Calculated properties

compound, symmetry, system, method, result, expt.
triclinic Cu3 Fe1 Hf1 O12 Sm1 Ti2, P-1, temperature: 300, "Boltzmann equation in PET-OMat, on a structure that the potential relaxed and DFT didn't", "mean lattice thermal conductivity at 300 K by the Boltzmann equation in a learned potential 2.28 W/(m K); lattice thermal conductivity in its best direction at 300 K by the Boltzmann equation in a learned potential 2.79 W/(m K); lattice thermal conductivity in its worst direction at 300 K by the Boltzmann equation in a learned potential 1.95 W/(m K); ratio of the best direction's lattice thermal conductivity to the worst's at 300 K by the Boltzmann equation in a learned potential 1.43; mean lattice thermal conductivity with one isotope of each element at 300 K by the Boltzmann equation in a learned potential 2.29 W/(m K); mean width of the phonons, as a share of their frequency, at 300 K by the Boltzmann equation in a learned potential 5.55 %", -
cubic Au1 Sc1 Sn1, F-43m, temperature: 300, "Boltzmann equation in PET-MAD, on a structure that the potential relaxed and DFT didn't", "mean lattice thermal conductivity at 300 K by the Boltzmann equation in a learned potential 11.71 W/(m K); lattice thermal conductivity in its best direction at 300 K by the Boltzmann equation in a learned potential 11.71 W/(m K); lattice thermal conductivity in its worst direction at 300 K by the Boltzmann equation in a learned potential 11.71 W/(m K); ratio of the best direction's lattice thermal conductivity to the worst's at 300 K by the Boltzmann equation in a learned potential 1.00; mean lattice thermal conductivity with one isotope of each element at 300 K by the Boltzmann equation in a learned potential 11.81 W/(m K); mean width of the phonons, as a share of their frequency, at 300 K by the Boltzmann equation in a learned potential 0.68 %", "thermal conductivity = 11 W/(m K) (polycrystal, 295 K, less the electrons' part, flash diffusivity with Dulong-Petit heat capacity)"
cubic Lu2 O7 Pb2, Fd-3m, temperature: 300, "Boltzmann equation in PET-MAD, on a structure that the potential relaxed and DFT didn't", "mean lattice thermal conductivity at 300 K by the Boltzmann equation in a learned potential 3.19 W/(m K); lattice thermal conductivity in its best direction at 300 K by the Boltzmann equation in a learned potential 3.19 W/(m K); lattice thermal conductivity in its worst direction at 300 K by the Boltzmann equation in a learned potential 3.19 W/(m K); ratio of the best direction's lattice thermal conductivity to the worst's at 300 K by the Boltzmann equation in a learned potential 1.00; mean lattice thermal conductivity with one isotope of each element at 300 K by the Boltzmann equation in a learned potential 3.19 W/(m K); mean width of the phonons, as a share of their frequency, at 300 K by the Boltzmann equation in a learned potential 4.44 %", -
cubic Cd1 Po1, F-43m, temperature: 300, "Boltzmann equation in PET-MAD, on a structure that the potential relaxed and DFT didn't", "mean lattice thermal conductivity at 300 K by the Boltzmann equation in a learned potential 5.79 W/(m K); lattice thermal conductivity in its best direction at 300 K by the Boltzmann equation in a learned potential 5.79 W/(m K); lattice thermal conductivity in its worst direction at 300 K by the Boltzmann equation in a learned potential 5.79 W/(m K); ratio of the best direction's lattice thermal conductivity to the worst's at 300 K by the Boltzmann equation in a learned potential 1.00; mean lattice thermal conductivity with one isotope of each element at 300 K by the Boltzmann equation in a learned potential 5.83 W/(m K); mean width of the phonons, as a share of their frequency, at 300 K by the Boltzmann equation in a learned potential 2.01 %", -
CaMg2WN4, P3121, temperature: 300, "Boltzmann equation in PET-MAD, on a structure that the potential relaxed and DFT didn't", "mean lattice thermal conductivity at 300 K by the Boltzmann equation in a learned potential 2.87 W/(m K); lattice thermal conductivity in its best direction at 300 K by the Boltzmann equation in a learned potential 3.41 W/(m K); lattice thermal conductivity in its worst direction at 300 K by the Boltzmann equation in a learned potential 2.61 W/(m K); ratio of the best direction's lattice thermal conductivity to the worst's at 300 K by the Boltzmann equation in a learned potential 1.31; mean lattice thermal conductivity with one isotope of each element at 300 K by the Boltzmann equation in a learned potential 2.91 W/(m K); mean width of the phonons, as a share of their frequency, at 300 K by the Boltzmann equation in a learned potential 2.81 %", -
tetragonal Cd2 Cu1 Ga1 S4, I-42m, temperature: 300, "Boltzmann equation in PET-MAD, on a structure that the potential relaxed and DFT didn't", "mean lattice thermal conductivity at 300 K by the Boltzmann equation in a learned potential 4.81 W/(m K); lattice thermal conductivity in its best direction at 300 K by the Boltzmann equation in a learned potential 4.85 W/(m K); lattice thermal conductivity in its worst direction at 300 K by the Boltzmann equation in a learned potential 4.79 W/(m K); ratio of the best direction's lattice thermal conductivity to the worst's at 300 K by the Boltzmann equation in a learned potential 1.01; mean lattice thermal conductivity with one isotope of each element at 300 K by the Boltzmann equation in a learned potential 4.89 W/(m K); mean width of the phonons, as a share of their frequency, at 300 K by the Boltzmann equation in a learned potential 2.90 %", -
triclinic Ba2 O9 Pb1 Si3, P-1, temperature: 300, "Boltzmann equation in PET-MAD, on a structure that the potential relaxed and DFT didn't", "mean lattice thermal conductivity at 300 K by the Boltzmann equation in a learned potential 1.18 W/(m K); lattice thermal conductivity in its best direction at 300 K by the Boltzmann equation in a learned potential 1.71 W/(m K); lattice thermal conductivity in its worst direction at 300 K by the Boltzmann equation in a learned potential 0.83 W/(m K); ratio of the best direction's lattice thermal conductivity to the worst's at 300 K by the Boltzmann equation in a learned potential 2.05; mean lattice thermal conductivity with one isotope of each element at 300 K by the Boltzmann equation in a learned potential 1.19 W/(m K); mean width of the phonons, as a share of their frequency, at 300 K by the Boltzmann equation in a learned potential 2.79 %", -
trigonal As1 I1 Mg1 Zn1, P-3m1, temperature: 300, "Boltzmann equation in PET-MAD, on a structure that the potential relaxed and DFT didn't", "mean lattice thermal conductivity at 300 K by the Boltzmann equation in a learned potential 1.78 W/(m K); lattice thermal conductivity in its best direction at 300 K by the Boltzmann equation in a learned potential 2.43 W/(m K); mean lattice thermal conductivity with one isotope of each element at 300 K by the Boltzmann equation in a learned potential 1.79 W/(m K); mean width of the phonons, as a share of their frequency, at 300 K by the Boltzmann equation in a learned potential 5.09 %; share of the lattice thermal conductivity that is tunnelling between modes at 300 K by the Boltzmann equation in a learned potential 10.39 %; share of the heat-carrying phonons' scattering that is by four-phonon collisions at 300 K by the Boltzmann equation in a learned potential 7.2 %", -
rhombohedral Al1 Mo1 O3, R3c, "temperature: 300, grain: 20", "Boltzmann equation in PET-OMat, on a structure that the potential relaxed and DFT didn't", "mean lattice thermal conductivity at 300 K by the Boltzmann equation in a learned potential 12.26 W/(m K); lattice thermal conductivity in its best direction at 300 K by the Boltzmann equation in a learned potential 12.62 W/(m K); lattice thermal conductivity in its worst direction at 300 K by the Boltzmann equation in a learned potential 12.08 W/(m K); ratio of the best direction's lattice thermal conductivity to the worst's at 300 K by the Boltzmann equation in a learned potential 1.04; mean lattice thermal conductivity with one isotope of each element at 300 K by the Boltzmann equation in a learned potential 12.58 W/(m K); mean width of the phonons, as a share of their frequency, at 300 K by the Boltzmann equation in a learned potential 1.37 %", -
orthorhombic Cs3 Ga1 Sb2, Immm, temperature: 300, "Boltzmann equation in PET-MAD, on a structure that the potential relaxed and DFT didn't", "mean lattice thermal conductivity at 300 K by the Boltzmann equation in a learned potential 0.27 W/(m K); lattice thermal conductivity in its best direction at 300 K by the Boltzmann equation in a learned potential 0.32 W/(m K); lattice thermal conductivity in its worst direction at 300 K by the Boltzmann equation in a learned potential 0.20 W/(m K); ratio of the best direction's lattice thermal conductivity to the worst's at 300 K by the Boltzmann equation in a learned potential 1.60; mean lattice thermal conductivity with one isotope of each element at 300 K by the Boltzmann equation in a learned potential 0.28 W/(m K); mean width of the phonons, as a share of their frequency, at 300 K by the Boltzmann equation in a learned potential 5.90 %", -
Ba6Sr3Pb3Cu6Sn6Sb2S32, R3, temperature: 300, "Boltzmann equation in PET-MAD, on a structure that the potential relaxed and DFT didn't", "mean lattice thermal conductivity at 300 K by the Boltzmann equation in a learned potential 0.42 W/(m K); lattice thermal conductivity in its best direction at 300 K by the Boltzmann equation in a learned potential 0.42 W/(m K); lattice thermal conductivity in its worst direction at 300 K by the Boltzmann equation in a learned potential 0.41 W/(m K); ratio of the best direction's lattice thermal conductivity to the worst's at 300 K by the Boltzmann equation in a learned potential 1.04; mean lattice thermal conductivity with one isotope of each element at 300 K by the Boltzmann equation in a learned potential 0.42 W/(m K); mean width of the phonons, as a share of their frequency, at 300 K by the Boltzmann equation in a learned potential 5.32 %", -
SnSi5, P-3m1, temperature: 300, "Boltzmann equation in PET-MAD, on a structure that the potential relaxed and DFT didn't", "mean lattice thermal conductivity at 300 K by the Boltzmann equation in a learned potential 32.65 W/(m K); lattice thermal conductivity in its best direction at 300 K by the Boltzmann equation in a learned potential 42.72 W/(m K); lattice thermal conductivity in its worst direction at 300 K by the Boltzmann equation in a learned potential 12.50 W/(m K); ratio of the best direction's lattice thermal conductivity to the worst's at 300 K by the Boltzmann equation in a learned potential 3.42; mean lattice thermal conductivity with one isotope of each element at 300 K by the Boltzmann equation in a learned potential 35.57 W/(m K); mean width of the phonons, as a share of their frequency, at 300 K by the Boltzmann equation in a learned potential 0.34 %", -